Calculated properties

According to r2SCAN+rVV10, orthorhombic Co2(HPO2S)(HPO3)·2H2O (Pca21) has a highest magnetic moment on any atom of 2.59 Bohr magnetons, a μ_0M_s of 0.00 T and an energy gain of the FM state over the most stable alternative spin configuration of -2 meV per magnetic atom. According to r2SCAN meta-GGA, tetragonal Hf2Co2Ga (P4/mbm) has a mean energy for a set of vacant lattice sites of 1.27 eV. In experiments on MnPd (P4/mmm), the volume is 14.84 Å³/atom (diffraction). At the r2SCAN meta-GGA level, L10 MnPd (P4/mmm) shows a volume per atom of 14.7 Å³/atom. According to r2SCAN+rVV10, BaPd3Sb (Imma) has a calculated band gap of 0.00 eV. According to DFT (PBEsol), Nb3AlC (Cmcm) has a crystallographic density D_x of 7.14 g/cm3, a decomposition energy ΔE_d (compound minus competing phases) of -1 meV/atom and a density of states at the Fermi level of 0.42 per eV per atom. According to r2SCAN meta-GGA, rhombohedral La3RhO6 (R-3) has a K_0 of 126 GPa. At the r2SCAN meta-GGA level, orthorhombic Mg3Pd5 (Pbam) shows a magnetization M of 0.00 μ_B/atom. At the r2SCAN meta-GGA level, orthorhombic Cu2CdSnSe2S2 (Fmm2) shows a formation energy of -0.49 eV/atom. According to r2SCAN+rVV10, orthorhombic MgBe2Se3 (Cmc21) has a crystallographic density D_x of 3.93 g/cm3, a decomposition energy ΔE_d (compound minus competing phases) of 39 meV/atom and a cohesive energy of 4.03 eV/atom. According to r2SCAN meta-GGA, tetragonal TiPd2 (I4/mmm) has a volume per atom of 15.2 Å³/atom. At the r2SCAN+rVV10 level, orthorhombic Pd4Cu3Sb (Pmma) shows a K_0 of 173 GPa. At the r2SCAN+D4 level, hexagonal Sb2Si3O9 (P63/m) shows a K_0 of 47 GPa. According to r2SCAN+rVV10, orthorhombic Sr5In2Bi6 (Pbam) has a mean surface energy of the equilibrium morphology of 0.67 J m⁻², an area fraction of the dominant facet family in the Wulff shape of 35 %, an equilibrium morphology flatness of 1.059, a particle elongation (Gibbs–Wulff construction) of 1.08, a sphericity of the Wulff shape of 0.95 and an E_f of a 5 nm nanoparticle of -0.672 eV/atom. According to DFT (PBEsol), orthorhombic BaZn2O3 (Immm) has a crystallographic density D_x of 6.69 g/cm3 and a decomposition energy ΔE_d (compound minus competing phases) of 21 meV/atom. According to DFT (PBEsol), tetragonal MnCoAl2 (I4/mmm) has a crystallographic density D_x of 5.78 g/cm3, a decomposition energy ΔE_d (compound minus competing phases) of 100 meV/atom and a density of states at the Fermi level of 0.70 per eV per atom. According to r2SCAN meta-GGA, hexagonal UFeGa (P-62m) has a formation energy of -0.13 eV/atom.